Simulation summary

tetragonal ordered In₀.₇₅Ga₀.₂₅S (I4̄2m) | LDA | density: 5.049 g/cm^3 | average nearest-neighbor distance: 2.520 Å | unit-cell parameter a: 7.556 Å | lattice constant c: 6.249 Å | mean distance between the sulfur site and the 2 closest atoms: 2.378 Å
tetragonal SnSi₂CO₈ (P4̄m2) | PBEsol | density: 2.511 g/cm^3 | average nearest-neighbor distance: 1.536 Å | unit-cell parameter a: 5.159 Å | lattice constant c: 7.824 Å | mean distance between the carbon site and the 4 closest atoms: 1.388 Å
delta-divanadium pentoxide | PBE | density: 4.067 g/cm^3 | average nearest-neighbor distance: 1.707 Å | unit-cell parameter a: 11.97 Å | cell parameter along the b axis: 4.701 Å | lattice constant c: 5.425 Å | conventional-cell β: 103.3 ° [observed: a = 11.972, b = 4.702, c = 5.325 Å (powder, X-ray diffraction, on the paper's own axes); V2O5 (Pmmn): density = 3.357 g/cm³]
tetragonal VHf₃O₈ (P4̄m2) | PBEsol | density: 9.428 g/cm^3 | average nearest-neighbor distance: 2.035 Å | unit-cell parameter a: 3.518 Å | lattice constant c: 10.17 Å
cubic InBTeF₄ (F4̄3m) | PBE | density: 4.761 g/cm^3 | average nearest-neighbor distance: 1.924 Å | unit-cell parameter a: 7.715 Å | mean distance between the tellurium site and the 20 closest atoms: 3.235 Å
cubic tricesium antimonide (Fm3̄m), under biaxial strain of +0.8% in the (110) plane | PBE | density: 4.183 g/cm^3 | average nearest-neighbor distance: 4.045 Å | minimum first-shell coordination distance d_min of Sb: 4.042 Å | maximum distance from Sb to its first-shell neighbors: 4.085 Å | strain along the (110) plane normal: -0.447 % [observed: unstrained Cs3Sb (cubic, Fm-3m): density = 4.4 g/cm³]
InGaO3 (Pnma) | PBE | density: 7.004 g/cm^3 | average nearest-neighbor distance: 2.043 Å | unit-cell parameter a: 5.412 Å | cell parameter along the b axis: 7.823 Å | lattice constant c: 5.209 Å | mean distance between the indium site and the 6 closest atoms: 2.259 Å
trigonal H₂CdO₂ (P3m1) | PBE+D3(BJ) | density: 4.575 g/cm^3 | average nearest-neighbor distance: 1.227 Å | unit-cell parameter a: 3.816 Å | lattice constant c: 4.214 Å | d_min(Cd–any atom): 2.209 Å [observed: H2CdO2 (P-3m1): density = 4.79 g/cm³ (given as specific gravity)]
trigonal Zn₃SeTe₂ (P3m1) | PBEsol | density: 5.655 g/cm^3 | average nearest-neighbor distance: 2.529 Å | unit-cell parameter a: 4.190 Å | lattice constant c: 10.24 Å | mean distance between the zinc site and the 4 closest atoms: 2.566 Å
tetragonal plumbous bromide (PbBr₂) (P4₂/mnm) | r²SCAN | density: 5.264 g/cm^3 | average nearest-neighbor distance: 3.030 Å | unit-cell parameter a: 7.115 Å | lattice constant c: 4.574 Å | mean distance between the bromine site and the 2 closest atoms: 3.035 Å [observed: PbBr2 (Pnma): density = 6.66 g/cm³ (given as specific gravity)]
hexagonal ZrV₉ (P6̄m2) | PBEsol | density: 6.460 g/cm^3 | average nearest-neighbor distance: 2.633 Å | unit-cell parameter a: 2.633 Å | lattice constant c: 23.53 Å | mean distance between the vanadium site and the 12 closest atoms: 2.704 Å
quartz (silicon(IV) oxide) (P3₂21) | r²SCAN | density: 2.630 g/cm^3 | average nearest-neighbor distance: 1.613 Å | unit-cell parameter a: 4.923 Å | lattice constant c: 5.421 Å | d_min(Si–any atom): 1.613 Å [observed: density = 2.7 g/cm³ (α-quartz), a = 4.92, c = 5.403 Å (alpha-quartz, powder XRD)]
tetragonal NiCo₄Ge₁₀ (I4/mmm) | PBEsol | density: 7.727 g/cm^3 | average nearest-neighbor distance: 2.414 Å | unit-cell parameter a: 3.960 Å | lattice constant c: 27.98 Å | mean distance between the germanium site and the 4 closest atoms: 2.424 Å
tetragonal ordered NaCl₀.₇₅Br₀.₂₅ (P4/mmm) | PBEsol | density: 2.680 g/cm^3 | average nearest-neighbor distance: 3.027 Å | unit-cell parameter a: 3.507 Å | lattice constant c: 14.02 Å | average Na-site bond length (first coordination sphere): 3.170 Å
pyrochlore lanthanum dititanate | PBEsol | density: 5.781 g/cm^3 | average nearest-neighbor distance: 2.055 Å | unit-cell parameter a: 10.37 Å | mean distance between the titanium site and the 6 closest atoms: 1.983 Å [observed: La2Ti2O7 (monoclinic layered perovskite, P21): density = 5.78 g/cm³ (theoretical density from unit cell)]
rhombohedral magnesium metastannate (MgSnO₃) (R32) | PBEsol | density: 5.607 g/cm^3 | average nearest-neighbor distance: 2.045 Å | unit-cell parameter a: 5.257 Å | lattice constant c: 14.18 Å | mean distance between the magnesium site and the 6 closest atoms: 2.122 Å
monoclinic Al₃As₂Sb (Cm) | PBE | density: 3.797 g/cm^3 | average nearest-neighbor distance: 2.517 Å | unit-cell parameter a: 21.66 Å | cell parameter along the b axis: 4.175 Å | lattice constant c: 7.230 Å | conventional-cell β: 109.4 °
LaLuAl2O6 (R32) | PBE | density: 7.228 g/cm^3 | average nearest-neighbor distance: 1.991 Å | unit-cell parameter a: 5.338 Å | lattice constant c: 12.96 Å | mean distance between the lutetium site and the 3 closest atoms: 2.218 Å
InGaAlAs3 (Cm) | PBEsol | density: 4.934 g/cm^3 | average nearest-neighbor distance: 2.480 Å | unit-cell parameter a: 13.61 Å | cell parameter along the b axis: 4.103 Å | lattice constant c: 5.813 Å | conventional-cell β: 115.2 °
wurtzite AlN (P63mc) | PBEsol | density: 3.256 g/cm^3 | average nearest-neighbor distance: 1.891 Å | unit-cell parameter a: 3.113 Å | lattice constant c: 4.982 Å | mean distance between the aluminum site and the 4 closest atoms: 1.894 Å [observed: density = 3.26 g/cm³ (wurtzite, 300 K), a = 3.111, c = 4.978 Å (wurtzite, bulk macrocrystals)]
AuNi2Sn (Amm2) | PBE | density: 11.77 g/cm^3 | average nearest-neighbor distance: 2.663 Å | unit-cell parameter a: 4.325 Å | cell parameter along the b axis: 5.568 Å | lattice constant c: 10.14 Å | mean distance between the nickel site and the 12 closest atoms: 2.776 Å
B1 calcium monosulfide | LDA | density: 2.767 g/cm^3 | average nearest-neighbor distance: 2.787 Å | unit-cell parameter a: 5.574 Å | mean distance between the sulfur site and the 6 closest atoms: 2.787 Å [observed: density = 2.61 g/cm³, a = 5.67 Å (rocksalt, 298 K)]
hcp scandium (P6₃/mmc) | PBE | density: 3.038 g/cm^3 | average nearest-neighbor distance: 3.212 Å | unit-cell parameter a: 3.317 Å | lattice constant c: 5.158 Å | mean distance between the scandium site and the 12 closest atoms: 3.265 Å [observed: density = 2.989 g/cm³ (α, 273 K), a = 3.309, c = 5.268 Å (α, 298 K)]
trigonal Ga₂BiN₃ (P3m1) | PBE | density: 7.507 g/cm^3 | average nearest-neighbor distance: 2.068 Å | unit-cell parameter a: 3.331 Å | lattice constant c: 17.98 Å | mean distance between the bismuth site and the 4 closest atoms: 2.370 Å
monoclinic zinc tin trioxide (ZnSnO₃) (C2/m) | PBEsol | density: 6.282 g/cm^3 | average nearest-neighbor distance: 1.961 Å | unit-cell parameter a: 12.86 Å | cell parameter along the b axis: 3.240 Å | lattice constant c: 6.069 Å | conventional-cell β: 104.0 °
rhombohedral ordered In₀.₅GaAl₀.₅Se₃ (R3) | PBEsol | density: 5.685 g/cm^3 | average nearest-neighbor distance: 2.545 Å | unit-cell parameter a: 6.572 Å | lattice constant c: 17.69 Å | mean distance between the selenium site and the 4 closest atoms: 2.630 Å
orthorhombic ordered Ga₀.₅Al₀.₅As (Pmc2₁) | LDA | density: 4.604 g/cm^3 | average nearest-neighbor distance: 2.430 Å | unit-cell parameter a: 3.968 Å | cell parameter along the b axis: 6.863 Å | lattice constant c: 6.531 Å | mean distance between the arsenic site and the 4 closest atoms: 2.435 Å
orthorhombic lithium monosilicide (LiSi) (Immm) | r²SCAN | density: 1.514 g/cm^3 | average nearest-neighbor distance: 2.389 Å | unit-cell parameter a: 4.249 Å | cell parameter along the b axis: 5.518 Å | lattice constant c: 6.552 Å | average Si-site bond length (first coordination sphere): 2.189 Å [observed: LiSi (I41/a): density = 1.852 g/cm³]
rhombohedral ZnPbTe₂ (R3̄m) | PBE | density: 7.532 g/cm^3 | average nearest-neighbor distance: 3.004 Å | unit-cell parameter a: 4.317 Å | lattice constant c: 21.63 Å | mean distance between the zinc site and the 6 closest atoms: 2.925 Å
orthorhombic carborundum (SiC) (Pmma) | PBEsol | density: 3.123 g/cm^3 | average nearest-neighbor distance: 1.751 Å | unit-cell parameter a: 2.560 Å | cell parameter along the b axis: 3.395 Å | lattice constant c: 4.907 Å | mean distance between the carbon site and the 4 closest atoms: 1.751 Å [observed: SiC (phase not stated): density = 3200 kg/m³ (filament)]
Sb (Im-3m) | PBE | density: 7.460 g/cm^3 | average nearest-neighbor distance: 3.277 Å | unit-cell parameter a: 3.785 Å | mean distance between the antimony site and the 8 closest atoms: 3.277 Å [observed: Sb (R-3m): density = 6.62 g/cm³ (as-cast)]
orthorhombic ordered Si₀.₅Sn₀.₅ (Imm2) | PBE | density: 4.397 g/cm^3 | average nearest-neighbor distance: 2.566 Å | unit-cell parameter a: 4.244 Å | cell parameter along the b axis: 4.295 Å | lattice constant c: 18.25 Å | mean distance between the tin site and the 4 closest atoms: 2.681 Å